Computed values

At the optPBE-vdW level, Rh3PtCu4 (P2/m) (on the lattice of Co3PtCu4) shows a mean density of states in a window of roughly ±0.2 eV centred on EF of 0.801 states/eV per atom.
As measured, unstrained MgGeO3 (Pbca) has a highest zone-centre phonon of 903 cm⁻¹ (powder, micro-Raman spectroscopy). At the rigid-ion Morse (force field) level, MgGeO3 (Pbca) (-0.75% biaxial strain in the (001) plane) (remark: without LO-TO splitting) shows a highest optical phonon frequency at Γ of 1033 cm^-1.
According to LDA, MgHg5S2Te4 (P3m1) (-1.2% biaxial strain in the (0001) plane) has a cell volume per atom of 29.9 Å³/atom.
According to r²SCAN, CoNi2Ga (P4/mmm, No. 123) (-1% isotropic strain within the (001) plane) has a magnetic moment of 0.55 μB per atom.
At the mTASK level, Ba2Ga2O5 (Imma, No. 74) (remark: doubtful) shows a directionally averaged hole effective mass (harmonic mean) of 1.571 mₑ.
At the r²SCAN level, Ga4AlBAs6 (P3m1) (-1% biaxial strain in the (11-20) plane) shows a cell volume per atom of 21.0 Å³/atom.
At the r²SCAN+D3(BJ) level, Ta4Se3S5 (R3m) shows a density of 7.461 g/cm³, an average nearest-neighbor distance of 2.493 Å, a unit-cell edge length a of 6.809 Å and a c-axis length of 18.64 Å.
According to GGA-PBEsol, InB3NP3 (Pm, No. 6) (under 3 GPa) has a mean density of states in a window of roughly ±0.2 eV centred on EF of 0.194 states/eV per atom.
According to HSE12, Mg4ZnCdO6 (C2, No. 5) has a computed band gap Eg of 4.14 eV.
According to GGA-PBEsol, NiVO4 (C2/m, No. 12) (uniaxial strain ε = -1.5% along [010]) (remark: doubtful) has an elastic strain energy of 1.776 meV per atom and a longitudinal stress in uniaxial tension (+) or compression (−) of -3.385 GPa.
According to RS-DDH, NaCdI3 (R-3) has a computed band gap Eg of 3.77 eV.
According to r²SCAN, Cu2Si2PBi3 (C2, No. 5) has an E_f of 0.20 eV per atom.
At the PET-OMat-S (machine-learned potential) level, Pt2Pd3Cu (P4/mmm, No. 123) shows a lowest optical phonon frequency at Γ (imaginary shown as negative) of 58.54 cm^-1.
At the N12 level, IrIn6O12 (R-3, No. 148) (uniaxial strain ε = +0.5% along [0001]) shows an elastic strain energy of 0.133 meV per atom and a longitudinal stress in uniaxial tension (+) or compression (−) of 0.896 GPa.
According to SevenNet-0+D3(BJ) (machine-learned potential), Ga4TeSeS2 (P1) has a lowest optical phonon frequency at Γ (imaginary shown as negative) of 37.13 cm^-1.
According to r²SCAN, InBiSe2 (C2/c, No. 15) has a mean density of states in a window of roughly ±0.2 eV centred on EF of 0.180 states/eV per atom.
According to PET-OMat-S (machine-learned potential), Ti4InAs3 (P6_3/mmc, No. 194) (+3% isotropic strain within the (11-20) plane) has a cell volume per atom of 19.1 Å³/atom.
According to HSE, Sn2CdZnSe4 (I-42m, No. 121) has a computed direct band gap of 0.940 eV.
According to r²SCAN, Co5Al4Pb (P4/mmm, No. 123) (remark: doubtful) has a mean density of states in a window of roughly ±0.2 eV centred on EF of 0.386 states/eV per atom, an electron spin polarization in an energy window around EF of -16.74 % and a highest spin magnetic moment among all atomic sites of 0.955 Bohr magnetons.
At the MACE-MPA-0 (machine-learned potential) level, Rb2PdO2 (Immm) shows a lowest optical phonon frequency at Γ (imaginary shown as negative) of 53.39 cm^-1.
According to GGA-PBEsol, Ba3MoSe6 (C2/m) has a mean density of states in a window of roughly ±0.2 eV centred on EF of 0.396 states/eV per atom.
At the SevenNet-0 (machine-learned potential) level, Ni2AgRu4 (Imm2, No. 44) shows an E_f of 0.22 eV per atom.
At the LDA level, Sn2SBr2 (R-3m, No. 166) shows a C33 of 46.40 GPa, a C44 of 19.68 GPa and a Poisson's ratio (Hill) of 0.299.
According to r²SCAN, TiRh3 (Pm-3m, No. 221) (+1.2% isotropic strain within the (110) plane) has an average band velocity magnitude at EF of 4.128 10⁵ m/s, an elastic strain energy of 5.806 meV per atom and an average in-plane normal stress (+ tensile, − compressive) of 5.873 GPa.